Computed values

1. C11b MoGe$_2$: GGA-PBEsol V/N 14.8 Å³/atom [observed: MoGe2 (Pnma): volume 15.65 Å³/atom (diffraction)]
2. NiFe$_5$Mn$_2$ (P4mm): MGGAC computed electronic band gap 0.00 eV
3. HfVSi4C6 (Cm): DFT-LDA magnetization M 0.07 Bohr magnetons per atom
4. InHgAsSe (R3m): GGA-PBEsol C$_{44}$ 17.60 GPa, VRH Poisson's ratio 0.331, longitudinal sound speed in the polycrystalline material 3.423 km s⁻¹, transverse elastic wave velocity in the polycrystal 1.721 km s⁻¹, Debye temperature from elastic constants 187.8 K
5. AuYTe$_2$ (P$\bar{3}$m1): PET-OMat-S+D3(BJ) (machine-learned potential) (remark: doubtful: the cell is unstable against strain in DFT) C$_{11}$ 80.30 GPa, C$_{12}$ 47.50 GPa, C$_{13}$ 51.85 GPa, C$_{33}$ 97.00 GPa, C$_{44}$ 5.56 GPa
6. Mn$_2$VSi (P4/mmm), (001) in-plane biaxial strain of -1.5%: DFT-LDA magnetization M 0.00 Bohr magnetons per atom
7. AlCrF$_6$ (P4/mmm), P4/mmm-type order, 33% pairs of dissimilar atoms: LDA+U (remark: doubtful: it includes the strain energy of another functional's geometry) E − E(Fm$\bar{3}$m ordering) 18.05 meV per atom
8. MnMgF$_6$ (Fm$\bar{3}$m), 90° magnetic spiral: HSE (remark: doubtful: the k-mesh, or the interpolation on it, may be too coarse) ΔE vs. the calculation with initially parallel spins -0.035 meV per Mn atom